| Formula | Space group | System | Theory | Remark | Result | expt. |
|---|---|---|---|---|---|---|
| InNbO4 | Cmmm | +3.6% biaxial strain in the (010) plane | HSE06@PBE | - | theoretical Eg^dir 3.819 eV | - |
| α-NaOH | Cmcm | - | SevenNet-0 (machine-learned potential) | - | Debye temperature (elastic) 374.1 K | - |
| ordered W0.5Mo0.5S1.5Se0.5 | P3m1 | biaxial ε∥ = -0.75%, (0001) plane | PET-OMAD-S+D3(BJ) (machine-learned potential) | - | strain energy per atom 1.862 meV atom⁻¹; mean in-plane normal stress in the tension-positive convention -2.335 GPa | - |
| ordered Hf0.25Zr0.75O2 | C222 | - | DFT-PBE | - | softest optical mode frequency at q = 0 (negative if unstable) 117.5 cm^-1 | - |
| WSiC2 | P63mc | - | DFT-r2SCAN | without LO-TO splitting | top zone-centre optical mode 786 cm^-1 | - |
| KSrCO3F | P-6m2 | +3% equibiaxial strain in (11-20), other strain components zero | PBE0@PBE | - | theoretical energy band gap 6.4 eV | unstrained KSrCO3F (P-6m2): optical gap = 6.36 eV (single crystal, UV transmission cut-off wavelength) |
| Y5Sb3 | P63/mcm | +2% strain along [1-100], no Poisson relaxation | PET-MAD-S 1.6 (machine-learned potential) | - | strain energy per atom 4.202 meV atom⁻¹; axial stress under uniaxial loading (tensile positive) 2.404 GPa | - |
| ordered Hf0.25Ti0.75O2 | Pm | biaxial ε∥ = +2%, (001) plane | GFN1-xTB (tight binding) | doubtful: it relaxed to a cell whose proportions differ from the given one's by over 8% | mh* (harmonic average over directions) 1.366 m0; strain energy per atom 1.987 meV atom⁻¹; mean in-plane normal stress in the tension-positive convention 1.024 GPa | - |
| Ca2ZrPbO6 | P4/mmm | - | DFT-PBE | without LO-TO splitting | top zone-centre optical mode 774 cm^-1 | - |
| Si7Ge3Sn4 | Imm2 | +1.5% strain applied along the [010] axis | PET-OMat-S (machine-learned potential) | - | strain energy per atom 1.699 meV atom⁻¹; axial stress under uniaxial loading (tensile positive) 1.426 GPa | - |
| NbWO4 | P21/c | external pressure of 4 GPa | DFT-PBE | - | a 4.999 Å; b lattice parameter 5.043 Å; lattice constant c 5.032 Å; D_calc 8.921 g/cm^3; ⟨dNN⟩ 2.027 Å | - |
| CdSiO3 | Cm | - | DFT-PBEsol | - | mean atomic volume 11 Å3/atom | CdSiO3 (P21/c): volume = 12.62 Å³/atom (293 K, diffraction) |
| BiSbTe3 | C2/m | ordered, space group C2/m, 67% unlike pairs | MACE-MPA-0+D3(BJ) (machine-learned potential) | - | heat of formation -0.2 eV/atom | - |
| Al3AsSb2 | Imm2 | biaxial ε∥ = +0.8%, (001) plane | DFT-r2SCAN | - | theoretical Eg^dir 1.449 eV | - |
| Sn2GeSi2 | R3m | -1% biaxial strain in the (0001) plane | DFT-PBEsol | - | lattice strain perpendicular to the (0001) planes 0.474 % | - |
| Al2NP | P-6m2 | - | DFT (LDA) | - | mh* (harmonic average over directions) 1.359 m0 | - |